Simulation summary

We ran GGA-PBE on FeNiO2 [P3m1] (-3.6% biaxial strain in the (0001) plane, other dimensions held) (remark: doubtful) and found that its density of states N(E) averaged over approximately EF ± 0.4 eV is 0.953 states/eV per atom, its spin polarisation near the Fermi level is -44.92 % and its energy difference ΔE with respect to the unstrained lattice is 38.23 meV atom⁻¹.
We ran GGA-PBE on Sc4Fe4Ge7 [Fmmm] and found that its highest spin magnetic moment among all atomic sites is 1.560 Bohr magnetons.
We ran r²SCAN on Ta2NbSi6 [C222] (+2% biaxial strain in the (001) plane, other dimensions held) (remark: doubtful: the average over energy may be far from the value at the Fermi level itself, and can even change the other way) and found that its density of states N(E) averaged over approximately EF ± 0.2 eV is 0.336 states/eV per atom.
We ran PBE+D3(BJ) on CuPt-ordered GaAlAs2 (-1% biaxial strain in the (0001) plane) and found that its volume is 22.5 A^3/atom.
In the lab, unstrained BaTiO3 (R3m) shows a volume of 12.83 Å³/atom (diffraction). When rhombohedral barium titanate [R3m] (-1% uniaxial strain along [0001]) is calculated with rigid-ion Morse (force field) (remark: doubtful), the volume is 12.7 A^3/atom.
When MgCuO2 [I41/amd] is calculated with GGA-PBEsol, the density of states N(E) averaged over approximately EF ± 0.2 eV is 0.387 states/eV per atom and the energy relative to the P21/m phase is -22.21 meV atom⁻¹.
We ran GGA-PBEsol on La2SnN2S2 [P-6m2] (at 3 GPa) and found that its volume is 19.4 A^3/atom.
We ran PET-MAD-S 1.6 (machine-learned potential) on TiNbN2 [C2/m] (+1.5% uniaxial strain along [010], other dimensions held) and found that its energy difference ΔE with respect to the unstrained lattice is 2.964 meV atom⁻¹ and its uniaxial stress (tension positive) is 6.122 GPa.